DFT results

Task: estimate the r²SCAN+D3(BJ) result for InPS [C2/m, monoclinic].
Answer: energy of formation -0.38 eV per atom

Experiment gives unstrained Fe0.5Ni0.5 (alloy, Fm-3m) an ordered moment of 2.54 μB (single crystal, for Fe, 300 K, disordered, neutron scattering).
Task: estimate the HSE06 result for L10 NiFe [P4/mmm] (+6.75% shear strain between [001] and [110]).
Answer: density of states within about 0.2 eV of the Fermi level 0.440 states/eV per atom, spin polarisation near the Fermi level -55.94 % and largest spin moment on one atom 3.158 μB

Task: estimate the PET-OMat-S (machine-learned potential) result for SrMg2InGe [I4mm, tetragonal].
Answer: energy of formation -0.39 eV per atom

Q: What does PBEsol give for Sc2FeZn4Ge2 [I4/mmm, tetragonal] (ferromagnetic (001) planes stacked antiferromagnetically)?
A: The density of states within about 0.4 eV of the Fermi level is 0.477 states/eV per atom, the largest spin moment on one atom is 2.142 μB and the energy relative to the ferromagnetic start is -4.39 meV per Fe atom.

Q: What does PBEsol give for Pt2CoPdNi4Si4 [Pmm2]?
A: The density of states within about 0.4 eV of the Fermi level is 0.350 states/eV per atom and the energy relative to the I4mm order is -8.476 meV/atom.

In experiments on Rb2O (Fm-3m), the volume is 25.52 Å³/atom (diffraction).
Q: What does r2SCAN give for antifluorite Rb2O?
A: The volume is 25.6 Å³ per atom.

Task: estimate the r2SCAN result for BeCuGaSe3 [Cc, monoclinic] (-0.5% (001) biaxial strain).
Answer: energy relative to the unstrained cell 0.530 meV/atom and mean in-plane stress, positive in tension -0.802 GPa

Q: What does r²SCAN0 give for SO2Cl2 [Fdd2, orthorhombic]?
A: The calculated smallest direct gap is 6.668 eV.

Task: estimate the PBEsol result for NbAl6 [C2/m, monoclinic] ([001] axis strained uniaxially by -0.8%).
Answer: density of states within about 0.2 eV of the Fermi level 0.490 states/eV per atom, energy relative to the unstrained cell 0.599 meV/atom and uniaxial stress, positive in tension -1.345 GPa

Task: estimate the DSH result for SiI3At [Pmn2_1, orthorhombic] (at 4 GPa).
Answer: calculated band gap 2.70 eV

Experimentally, AgLa (Pm-3m) has a C11 of 60.3 GPa (270 K, elastic constant measurement), a C12 of 43.2 GPa (270 K, elastic constant measurement) and a C44 of 20.9 GPa (270 K, elastic constant measurement).
Q: What does r2SCAN give for B2 AgLa?
A: The mean Fermi velocity is 5.355 10⁵ m/s, the shear modulus (Hill average) is 15.54 GPa, the Young's modulus (Hill average) is 42.64 GPa, the elastic constant C11 is 67.45 GPa, the elastic constant C12 is 49.25 GPa and the elastic constant C44 is 22.25 GPa.

Q: What does mBJ give for SiGeC2 [P3m1, trigonal] (at 2 GPa)?
A: The hole mass (harmonic mean over directions) is 0.621 m_e.

Task: estimate the r²SCAN+D3(BJ) result for NbW2MoS8 [Pmm2] (+2.4% shear strain between [001] and [100]).
Answer: mean distance to the nearest neighbour 2.405 Å, shortest distance from S to its first shell of neighbours 2.400 Å and longest distance from S to its first shell of neighbours 2.449 Å

As measured, unstrained CaMoO4 (tetragonal scheelite, I41/a) has a band gap of 3.79 eV (powder, UV-vis diffuse reflectance).
Q: What does SCAN give for scheelite-type CaMoO4 [I4_1/a, tetragonal] (+2% (001) biaxial strain)?
A: The calculated band gap is 3.75 eV.

Task: estimate the r2SCAN result for PbHgSe2 [Pmc2_1, orthorhombic].
Answer: energy of formation -0.35 eV per atom

Q: What does rVV10 give for In3S4 [C2/m, monoclinic]?
A: The density of states within about 0.2 eV of the Fermi level is 0.207 states/eV per atom.

Q: What does r2SCAN give for Sn4SiGe3 [R3m, rhombohedral] (under uniaxial strain of +1.5% in the [0001] direction, other dimensions fixed)?
A: The density of states within about 0.2 eV of the Fermi level is 0.105 states/eV per atom, the energy relative to the unstrained cell is 2.041 meV/atom and the uniaxial stress, positive in tension is 1.638 GPa.

Q: What does BEEF-vdW give for Ni2Se3S [C2/m, monoclinic] (C2/m ordering, 29% unlike pairs) (remark: doubtful: it includes the strain energy of another functional's geometry)?
A: The energy relative to the C2/m order with 42% unlike pairs is -1.389 meV/atom.

Q: What does MACE-MPA-0 (machine-learned potential) give for TaNbS5 [P4/nmm, tetragonal] (remark: doubtful: it relaxed to a cell whose proportions differ from the given one's by over 8%)?
A: The volume is 27.4 Å³ per atom.

Q: What does LDA+U give for CdCuO2 [I-42d]?
A: The density of states within about 0.2 eV of the Fermi level is 0.394 states/eV per atom, the spin polarisation near the Fermi level is -96.01 % and the largest spin moment on one atom is 0.519 μB.

In the lab, ZnO (phase not stated) shows a refractive index of 1.99 (at 589 nm, single value).
Q: What does HSE06 give for B3 ZnO?
A: The onset of strong absorption (10 per μm) is 2.565 eV, the reflectance at 589 nm is 14.94 %, the refractive index at 589 nm is 2.260, the extinction coefficient at 589 nm is 0.000, the refractive index at 193 nm is 1.920 and the extinction coefficient at 193 nm is 0.413.

Task: estimate the PBEsol+DMFT result for BaNiS3 [P63/mmc].
Answer: largest lasting moment of a d shell in the paramagnet 0.047 μB, largest instantaneous moment of a d shell 1.029 μB and mass enhancement of the quasiparticles 1.051

Task: estimate the LDA result for Ni2CuSn4 [R-3m, rhombohedral] (remark: doubtful: it includes the strain energy of another functional's geometry).
Answer: energy of formation -0.21 eV per atom

Q: What does PET-OMat-S (machine-learned potential) give for Co2Pd8Ga [C2/m, monoclinic]?
A: The bulk modulus is 149 GPa.

Q: What does r2SCAN give for BaSrCo4P8 [P4/mmm, tetragonal] (+3% (001) biaxial strain)?
A: The reflectance at 589 nm is 45.92 %, the refractive index at 589 nm is 3.010, the extinction coefficient at 589 nm is 2.487, the refractive index at 193 nm is 1.997 and the extinction coefficient at 193 nm is 1.705.

Q: What does B3PW91 give for Ga2TeS [P3m1, trigonal] (P3m1 ordering, 17% unlike pairs) (remark: doubtful: it includes the strain energy of another functional's geometry)?
A: The energy relative to the P-3m1 order with 0% unlike pairs is 0.132 meV/atom.

As measured, unstrained BiVO4 (Pbcn) has a volume of 13.51 Å³/atom (diffraction).
Q: What does HSE06 give for tetragonal scheelite BiVO4 [I41/a] (-1% uniaxial strain along [001])?
A: The volume is 12.6 Å³ per atom.

Measurements on GaSb (F-43m) find a highest zone-centre phonon of 225.6 cm⁻¹ (zinc blende, Raman scattering).
Task: estimate the PBEsol result for zinc-blende GaSb (remark: doubtful: differences from other cells or methods may come from unequal k-meshes, smearings or other settings; without LO-TO splitting).
Answer: top optical phonon 220 cm⁻¹

Task: estimate the HSE06 result for CsLiTeBr4Cl2 [C2, monoclinic].
Answer: lattice constant a 6.892 Å, lattice constant b 12.17 Å, lattice constant c 8.072 Å, density 3.229 g/cm³, mean distance to the nearest neighbour 2.719 Å and β of the conventional cell 92.32 °

Task: estimate the PET-MAD-S 1.6 (machine-learned potential) result for Y5Ti3N8 [R-3m, rhombohedral].
Answer: elastic constant C44 143.8 GPa, Poisson's ratio (Hill average) 0.198, longitudinal speed of sound in a polycrystal 8.008 km/s, transverse speed of sound in a polycrystal 4.916 km/s and elastic Debye temperature 694.8 K

Task: estimate the MACE-MPA-0 (machine-learned potential) result for PbSrCrSnO6 [F-43m, cubic] (remark: without LO-TO splitting).
Answer: top optical phonon 709 cm⁻¹

Q: What does DD-r²SCANH give for K2ZrI4Br2 [I4/m, tetragonal]?
A: The calculated band gap is 4.01 eV.